DFT results

1. Mg3Zn2 (Immm): DFT-r2SCAN calculated band gap 0.00 eV
2. (11$\bar{2}$0)-oriented BrF$_{2}$Rb surface (R$\bar{3}$m, #166), 6.8 Å thick film: DFT-HSE06 calculated band gap 4.62 eV
3. SeTeW (C2/m, #12): r²SCAN+D3(BJ) calculated band gap 0.00 eV
4. Cu$_{2}$O$_{3}$Si (Cmc2$_{1}$, #36): DFT-PBEsol (remark: doubtful: it relaxed to a cell whose proportions differ from the given one's by over 8%) calculated band gap 1.35 eV
5. BrCl$_{2}$IPdRb$_{2}$ (Amm2, #38): DD-RSH-CAM calculated band gap 4.18 eV
6. (010)-oriented ClLuMoO$_{4}$ surface (P$\bar{1}$, #2), 11.9 Å thick film: DFT-HSE06 calculated band gap 4.16 eV
7. ordered Hf$_{0.75}$Zr$_{0.25}$Se$_{1.5}$Te$_{0.5}$ (Cm, #8), 2D sheet, 1 layer thick: DFT-r2SCAN calculated band gap 0.33 eV
8. B$_{4}$Nb (C2/m, #12): PBEsol+DMFT calculated band gap 0.00 eV
9. (0001)-oriented AuPd$_{3}$Sb$_{8}$ surface (R$\bar{3}$, #148), 7.5 Å thick film: mBEEF calculated band gap 0.00 eV
10. Cu3InSe4 (I-42m), (100) surface, 14.0 Å film: DFT-PBEsol calculated band gap 0.00 eV
11. Ag2InGaTe4 (I-42m), (100) surface, 15.7 Å film: DFT-PBEsol calculated band gap 0.45 eV [expt.: AgGa0.5In0.5Te2 (alloy, I-42d): band gap = 1.14 eV (film, optical absorption)]
12. S$_{2}$SbSc$_{4}$Te$_{2}$ (C2/m, #12): DFT-HSE06 calculated band gap 0.00 eV
13. Pt2PdIn4 (R-3m), (10-11) surface, 3.6 Å film: DFT-HSE06 calculated band gap 0.00 eV
14. CKNS (Pbcm, #57): revTPSS calculated band gap 4.19 eV
15. RbNa2H3 (Immm), (010) surface, 9.5 Å film: N12-SX calculated band gap 3.59 eV
16. YRhGa (Pnma), (010) surface, 6.4 Å film: DFT-HSE06 calculated band gap 0.00 eV